Calculated properties

compound, space group, case, experiment, theory, result
tetragonal InYAl2N4, P-42m, -, -, rev-vdW-DF2, ΘD (elastic) 472.6 K
monoclinic WMoS4, Pm, -, -, PBE+D3(BJ), crystal density 6.426 g/cm³; mean nearest-neighbour distance 2.409 angstrom; cell parameter a 5.686 angstrom; lattice constant b 3.184 angstrom; unit cell dimension c 11.65 angstrom; β angle of the conventional unit cell 90.05 degrees
rhombohedral IrCo3Si4, R3, -, -, SevenNet-0 (machine-learned potential), formation enthalpy -0.61 eV/atom
rhombohedral IrPtSi4, R-3m, pressure: 2 GPa, -, r²SCAN, electronic DOS in a window of about ±0.2 eV centered on the Fermi energy 0.192 states/eV per atom
B-niobium pentoxide, -, -, "a = 12.73 Å (crystal structure determination, on the paper's own axes), density 5.29 g/cm³ (B, X-ray)", GGA-PBE, cell parameter a 12.88 angstrom; lattice constant b 4.941 angstrom; unit cell dimension c 5.636 angstrom; crystal density 5.067 g/cm³; mean nearest-neighbour distance 1.864 angstrom; β angle of the conventional unit cell 103.7 degrees
monoclinic YSc2In2N5, Cm, -, -, SevenNet-0 (machine-learned potential), cell volume per atom 12.8 A^3/atom
CuPt-ordered InAlP2, R3m, +0.75% uniaxial strain along [11-20], -, PET-OMat-S+D3(BJ) (machine-learned potential), strain energy per atom 0.371 meV atom⁻¹; uniaxial tensile stress (negative in compression) 0.698 GPa
orthorhombic TaWAs2, Pmm2, -3.6% biaxial strain parallel to (100), -, r²SCAN, cell parameter a 3.501 angstrom; lattice constant b 3.267 angstrom; unit cell dimension c 5.640 angstrom; crystal density 13.25 g/cm³; mean nearest-neighbour distance 2.531 angstrom; shortest bond length from W to its first coordination sphere 2.518 angstrom